DFT results

Pd3Li3Al2 (space group Pmm2), Fe substituting for Pd (site 1 of 2), 1 in 12 by PBE -> density of states N(E) averaged over approximately EF ± 0.4 eV 0.448 states/eV per atom, spin polarisation of the electronic states near the Fermi level -11.24 %, net magnetic moment of the simulation cell (spin only) 3.13 μ_B, maximum local spin moment 2.828 μ_B
PtCuAl4 (space group #166), (11-20) slab, 8.2 Å thin film by r2SCAN+SOC -> calculated band-gap energy 0.00 eV
MgP2SnS6, silicon-for-phosphorus substitution in a sheet, on 1 of 6 sublattice sites by r2SCAN -> calculated largest spacing between adjacent energy levels near the Fermi level 1.907 eV, calculated E_LUMO − E_HOMO 0.000 eV
InS (space group #160) by PBE+D3(BJ) -> enthalpy of formation -0.59 eV per atom; vs experiment: InS (Pnnm): formation enthalpy = -140 kJ/mol (298 K, thermochemical tables)
K2MnF4 (space group I4/mmm), neutral H interstitial, 28-atom cell by HSE06 -> calculated E_LUMO − E_HOMO 2.521 eV, net magnetic moment of the simulation cell (spin only) 1 μ_B, maximum local spin moment 4.203 μ_B
CdZnTiSe4 (space group #82), antimony-for-cadmium substitution, 1-in-5 doping, with -3% equibiaxial strain parallel to (001) by PBEsol (remark: doubtful: the moment doesn't fit the electron count, so bands are partly filled on this k-mesh) -> net magnetic moment of the simulation cell (spin only) 0.892 μ_B, maximum local spin moment 0.164 μ_B
HfSeTe, sheet, under +2.4% of biaxial strain in its plane by PBE -> cell length a 3.946 Å, cell length b 6.855 Å, vertical distance between the top and bottom atoms 3.606 Å
ordered CrOBr0.25Cl0.75, sheet by HSEsol (remark: doubtful: it includes the strain energy of another functional's geometry) -> mixing enthalpy ΔH_mix with respect to CrOBr and CrOCl in the same 2D structure -0.528 meV/atom
GaAl2As3 (space group P3m1), Si substituting for Ga, 25% Si by r2SCAN -> calculated largest spacing between adjacent energy levels near the Fermi level 1.145 eV, calculated E_LUMO − E_HOMO 0.000 eV
TaW (space group #65) by PBE -> V/N 17.0 A^3/atom
ordered Li2Ga2AlSn0.5Ge0.5 (space group #8) by PBEsol -> avg. distance from Ge to its 7 NNs 2.686 Å, avg. distance from Sn to its 7 NNs 2.795 Å
Ag2Cr3SeS5Te (space group #143) by PBEsol -> crystal density 6.016 g/cm³, average nearest-neighbor distance 2.349 Å, cell length a 5.431 Å, lattice constant c 7.981 Å, avg. distance from S to its 3 NNs 2.275 Å, avg. distance from Se to its 3 NNs 2.418 Å
HfZr2N3 (space group #164), (10-10) slab, 5.6 Å thin film by PBE -> specific surface energy 2.45 J m⁻²
ordered GaP0.25As0.75 (space group #121), neutral phosphorus vacancy, 32-atom host supercell by RPBE (remark: doubtful) -> net magnetic moment of the simulation cell (spin only) 0.000 μ_B, maximum local spin moment 0.000 μ_B
MgCdZnO3 (space group #44), neutral hydrogen interstitial, 30-atom host supercell by LAK -> calculated largest spacing between adjacent energy levels near the Fermi level 1.386 eV, calculated E_LUMO − E_HOMO 0.000 eV
In2GaAl3P6 (space group #157) by PBE -> bulk modulus 73 GPa